First-principles data

According to HSE06@PBE, a freestanding sheet of ordered MoTe₁.₅S₀.₅ (remark: doubtful) has an electron affinity of 3.2 eV.
According to DFT-PBEsol, CaZnC2O6 (R-3) has a calculated band gap of 4.0 eV.
According to DFT (LDA), ordered Zn₀.₅Cd₀.₅O (P4/mmm, #123) (+1.2% (100) biaxial strain) has a volume of 11 Å³ per atom.
According to DFT-PBEsol, a freestanding sheet of S₄TiV has a density of states within about 0.2 eV of the Fermi level of 0.550 states/eV per atom and a spin polarisation near the Fermi level of 8.93 %.
At the CHGNet 0.3.0+D3(BJ) (machine-learned potential) level, wurtzite mercuric sulfide (P6₃mc, #186) (keeping the CdS lattice) (remark: without LO-TO splitting) shows a highest zone-center phonon of 293 cm⁻¹. When unstrained HgS (P3121) is measured, the highest zone-centre phonon is 342 cm⁻¹ (Raman and infrared spectroscopy).
At the rigid-ion Morse (force field) level, ordered Sn₀.₅Si₀.₅O₂ (Cmmm, #65) (sheared by +3% between the [010] and [100] axes) shows an energy relative to the unstrained cell of 2.998 meV/atom and a shear stress of 3.152 GPa.
At the DFT-r2SCAN level, theta-CuGa2 (P4/mmm) (+1.5% biaxial strain in the (001) plane) shows a volume of 15 Å³ per atom. When unstrained CuGa2 (P4/mmm) is measured, the volume is 15.59 Å³/atom (diffraction).
At the PBE+U level, GdO₃PdRb (C2/m, #12) shows a lattice constant a of 13.22 Å, a lattice constant b of 3.940 Å, a lattice constant c of 7.859 Å and a β of the conventional cell of 104.2 °.